Calculated properties

When tetragonal Ga2 Te5 (space group I4/m) is calculated with DD-r²SCANH with spin-orbit coupling, the minimum direct energy gap less the fundamental gap with the dielectric-dependent hybrid DD-r²SCANH is 0.03 eV.

When monoclinic AlNbO4 is calculated with DD-RSH-CAM with spin-orbit coupling, the offset of the lowest direct gap above the band gap calculated with DD-RSH-CAM is 0.26 eV.

We ran r2SCAN on cubic Ag1 Cu1 In1 Tm1 (space group F-43m) (remark: 4f moments left out) and found that its total magnetic moment per atom is 0.0 μ_B/atom.

When a (20-25)-oriented rhombohedral Cu7 Nb6 surface (space group R-3m) is calculated with r2SCAN, the work function is 4.2 eV.

When a (001)-oriented tetragonal Ge1 Hf1 O4 surface (space group I41/a) is calculated with r2SCAN, the γ_surf is 1.2 J m⁻².

When a (011)-oriented D011 NiAl3 surface is calculated with r2SCAN (remark: on (011), with the saddle 0.34 eV below the gas), the r2SCAN activation energy for H2O dissociation from the gas phase is 0.00 eV.

We ran r²SCAN+rVV10 on a (0001)-oriented α-Bi2Te3 surface and found that its IE (semilocal DFT) is 5.18 eV and its EA (semi-local DFT) is 4.49 eV. In the lab, Bi2Te3 (R-3m) shows an ionisation energy of 5.3 eV (photoemission threshold) and an electron affinity of 5.2 eV.

When Sc4ZrN4 (space group I4/m) is calculated with r²SCAN+rVV10, the shear modulus is 128 GPa and the Young's modulus (Y) is 310 GPa.

When rhombohedral Cr3 Ga1 Mg2 S8 (space group R-3m) is calculated with r2SCAN, the largest site-resolved magnetic moment is 2.78 μB, the saturation magnetization is 0.00 T and the FM stabilisation energy against the most favourable competing order is -9 meV per magnetic atom.

When orthorhombic B2 C6 Ca1 (space group Amm2) is calculated with r2SCAN, the m*_DOS,e is 1.21 m_0, the hole density-of-states effective mass is 0.50 m_0, the minimum CB to CB+1 separation ΔE_min around the CBM is 0.51 eV, the smallest principal value of the conduction-band effective mass tensor is 0.15 m_0, the maximum directional electron effective mass is 2.93 m_0 and the absolute CBM offset between spin channels is 0.00 eV.

We ran HSE06+D3 on a neutral missing S atom in monoclinic Ge1 S3 Sn1 (space group P21/c) and found that its net moment change per monovacancy (ΔM_vac) is 0.00 μB.

When tetragonal S1 Si1 Zr1 (space group P4/nmm) is calculated with r²SCAN, at 300 K with vibrations, the mean atomic volume at T = 300 K (r²SCAN, lattice vibrations included) is 17.27 Å³ per atom. In the lab, it shows a volume of 16.86 Å³/atom (diffraction).